Computed values

Calculations on monoclinic Nb2O2F3 in No. 15 (+3% biaxial strain in (001), no Poisson relaxation) with DFT (PBEsol) yield a calculated band gap of 0.00 eV. With DFT (PBEsol), we obtain for hexagonal MnSe in No. 194 (+0.5% axial strain in the [0001] direction) a largest single-site spin moment (m_max) of 3.857 μ_B, a strain energy of 0.122 meV per atom and a uniaxial stress σ (positive in tension) of 0.504 GPa. With DFT (PBE), we obtain for monoclinic ordered Sn0.125Si0.875 in No. 6 (-0.75% (100) biaxial strain) an average volume per atom of 21.8 A^3/atom. With DFT-LDA, we obtain for θ-CuGa2 in No. 123 (+3% (001) biaxial strain) (remark: without LO-TO splitting) a maximum zone-center phonon frequency (no LO-TO splitting) of 249 cm-1. Calculations on tetragonal Na2TaBiO6 in No. 123 (-2% axial strain in the [100] direction) with DFT (PBEsol) yield an average volume per atom of 13.3 A^3/atom. With DFT (PBE), we obtain for wurtzite ZnSe in No. 186 (remark: without LO-TO splitting) a maximum zone-center phonon frequency (no LO-TO splitting) of 201 cm-1. In the lab, ZnSe (zinc blende, F-43m) shows a highest zone-centre phonon of 205 cm⁻¹ (powder, 300 K, Raman scattering). With DFT-LDA, we obtain for rhombohedral InGaSSe in No. 160 (+1.5% axial strain in the [11-20] direction) a hole effective mass m_h* harmonically averaged over directions of 0.196 mₑ. With r2SCAN+rVV10, we obtain for cubic MoCo2 in No. 227 a magnetization M of 1.23 μ_B/atom. Calculations on GaB7N8 in Imm2 with MACE-MPA-0 (machine-learned potential) (remark: doubtful: it includes the strain energy of another functional's geometry) yield an E_f of -0.93 eV atom⁻¹. With PET-MAD-S 1.6 (machine-learned potential), we obtain for rhombohedral ZnTiI6 in No. 148 an average volume per atom of 33.8 A^3/atom. Calculations on orthorhombic CdHgBe3Se5 in No. 44 (-1.2% axial strain in the [100] direction) with DFT (PBE) yield an a-axis lattice constant of 3.827 Å, a unit-cell edge length b of 3.876 Å, a unit-cell parameter c of 29.25 Å, a ρ of 5.627 g/cm^3, a mean nearest-neighbor separation of 2.349 Å and a shortest Hg nearest-neighbour distance of 2.668 Å. With PBE+U, we obtain for tetragonal Sr2NiOsO6 in No. 87 an average volume per atom of 12.6 A^3/atom. Calculations on cubic MgLu2S4 in No. 227 (+2.4% (001) biaxial strain) with DFT (PBEsol) yield an average volume per atom of 23.2 A^3/atom. Experimentally, unstrained MgLu2S4 (Fd-3m) has a volume of 23.44 Å³/atom (diffraction). With DFT-LDA, we obtain for orthorhombic ordered Si0.75Ge0.25O2 in No. 47 (+1.5% strain along [100], no Poisson relaxation) a hole effective mass m_h* harmonically averaged over directions of 1.253 mₑ. Calculations on cubic Cr2AgTe4 in No. 227 with PET-OMat-S (machine-learned potential) yield an E_f of -0.21 eV atom⁻¹. With DFT (PBE), we obtain for orthorhombic KLaSi4 in No. 47 (+3% biaxial strain in (100), no Poisson relaxation) a mean nearest-neighbor separation of 2.691 Å, a shortest La nearest-neighbour distance of 3.335 Å and a d_max from La to its first coordination shell of 3.433 Å. With DFT (PBEsol), we obtain for cubic Zn3Ru2 in No. 213 an E_f of -0.07 eV atom⁻¹. Calculations on orthorhombic Ta2WCN2 in No. 38 with r2SCAN meta-GGA yield a calculated band gap of 0.00 eV. Calculations on tetragonal V2ReO6 in No. 136 with PBE+U yield a magnetization M of 0.56 μ_B/atom. Calculations on Fe2PtPd in Pmmm with DFT (PBEsol) yield a magnetization M of 1.63 μ_B/atom. Calculations on rhombohedral Ru2RhNiAl4 in No. 166 with PW91 yield a density of states within about 0.2 eV of the Fermi energy of 0.195 states/eV per atom. With r2SCAN+rVV10, we obtain for tetragonal KLaFeTaO6 in No. 99 (at the lattice parameters of KLaAlTaO6) a magnetization M of 0.47 μ_B/atom. With DFT (PBE), we obtain for monoclinic RuNiSi2 in No. 4 a shear modulus (VRH average) of 95.02 GPa, a polycrystalline Young's modulus (Hill) of 247.7 GPa, a ν_H of 0.303, a polycrystalline longitudinal sound velocity of 6.799 km/s, a speed of sound (shear waves, polycrystal) of 3.612 km/s and an elastic-constant Debye temperature T_D of 520.5 K. Calculations on SmVC2 in P63/mmc with DFT (PBE) yield an average volume per atom of 12.8 A^3/atom.